{"compound": "W3CrPt8", "space_group": "Fmmm", "method": "r²SCAN", "mean atomic volume [Å^3/atom]": 15.1}
{"compound": "BBi", "space_group": "P-1", "method": "r2SCAN+rVV10", "mean atomic volume [Å^3/atom]": 21.9}
{"compound": "Ti3WN6", "space_group": "Cm", "method": "r²SCAN", "mean atomic volume [Å^3/atom]": 12.9}
{"compound": "NiB2", "space_group": "P6/mmm", "method": "r²SCAN", "mean atomic volume [Å^3/atom]": 7.9}
{"compound": "CuIn2WO4", "space_group": "P-1", "method": "r²SCAN", "mean atomic volume [Å^3/atom]": 13.8}
{"compound": "MnP-type RhAs", "method": "r2SCAN+rVV10", "mean atomic volume [Å^3/atom]": 15.4, "expt.": "volume = 15.09 Å³/atom (diffraction)"}
{"compound": "Mg2O", "space_group": "P4/nmm", "method": "r²SCAN", "mean atomic volume [Å^3/atom]": 13.5}
{"compound": "HgWI6", "space_group": "P-1", "system": "NM calculation", "method": "r2SCAN+rVV10", "mean atomic volume [Å^3/atom]": 39.6}
{"compound": "Sc2Be6C4O", "space_group": "R-3m", "method": "r²SCAN", "mean atomic volume [Å^3/atom]": 8.3}
{"compound": "CaYCuO3", "space_group": "P21/m", "method": "r²SCAN", "mean atomic volume [Å^3/atom]": 14.9}
{"compound": "Zr3TaTc4C4", "space_group": "Pma2", "method": "r²SCAN", "mean atomic volume [Å^3/atom]": 13.2}
{"compound": "La4Ti2ReO12", "space_group": "R-3", "method": "r2SCAN+U", "mean atomic volume [Å^3/atom]": 12.5}
{"compound": "Fe5Pd", "space_group": "Cmmm", "method": "r²SCAN", "mean atomic volume [Å^3/atom]": 12.5}
{"compound": "In2WO5", "space_group": "P21/c", "method": "r²SCAN", "mean atomic volume [Å^3/atom]": 13.9}
{"compound": "AlGe5Bi2", "space_group": "Pmm2", "method": "r2SCAN+rVV10", "mean atomic volume [Å^3/atom]": 24.1}
{"compound": "MgMn2ZnGe2", "space_group": "P4mm", "method": "r²SCAN", "mean atomic volume [Å^3/atom]": 16.6}
{"compound": "La2Pt5Bi", "space_group": "P-3m1", "method": "r²SCAN", "mean atomic volume [Å^3/atom]": 22.7}
{"compound": "Ba3SrO3", "space_group": "P21/m", "method": "r²SCAN", "mean atomic volume [Å^3/atom]": 25.6}
{"compound": "VP", "space_group": "P-6m2", "method": "r2SCAN+rVV10", "mean atomic volume [Å^3/atom]": 13.2, "expt.": "VP (P63/mmc): volume = 13.62 Å³/atom (diffraction)"}
{"compound": "Sb3Te7", "space_group": "P-3m1", "method": "r2SCAN+rVV10", "mean atomic volume [Å^3/atom]": 32.8}
{"compound": "Co2IrBi", "space_group": "Pmmn", "method": "r2SCAN+rVV10", "mean atomic volume [Å^3/atom]": 17.4}
{"compound": "PdCrTe2", "space_group": "P-3m1", "method": "r²SCAN", "mean atomic volume [Å^3/atom]": 22.1}
{"compound": "MoGa2B", "space_group": "Cmmm", "method": "r²SCAN", "mean atomic volume [Å^3/atom]": 13.7}
{"compound": "Fe3WO6", "space_group": "Ia-3", "method": "r2SCAN+U", "mean atomic volume [Å^3/atom]": 10.9}
{"compound": "BaLa3As3S", "space_group": "P4/nmm", "method": "r²SCAN", "mean atomic volume [Å^3/atom]": 30.6}
{"compound": "InMo2N3", "space_group": "P-6m2", "method": "r²SCAN", "mean atomic volume [Å^3/atom]": 11.8}
{"compound": "ScOsO4", "space_group": "I-4m2", "method": "HSE06", "mean atomic volume [Å^3/atom]": 12.7}
{"compound": "RbAu", "space_group": "Fm-3m", "method": "r²SCAN", "mean atomic volume [Å^3/atom]": 42.1, "expt.": "RbAu (Pm-3m): volume = 34.41 Å³/atom (293 K, diffraction)"}
{"compound": "Mn2FeCo", "space_group": "F-43m", "method": "r²SCAN", "mean atomic volume [Å^3/atom]": 12.6}
{"compound": "In2TeSe5", "space_group": "P1", "method": "r2SCAN+rVV10", "mean atomic volume [Å^3/atom]": 28.4}
{"compound": "YCo3Si", "space_group": "Imma", "method": "r²SCAN", "mean atomic volume [Å^3/atom]": 15.3}
{"compound": "TiMnSi", "space_group": "Pnma", "method": "r²SCAN", "mean atomic volume [Å^3/atom]": 14.2}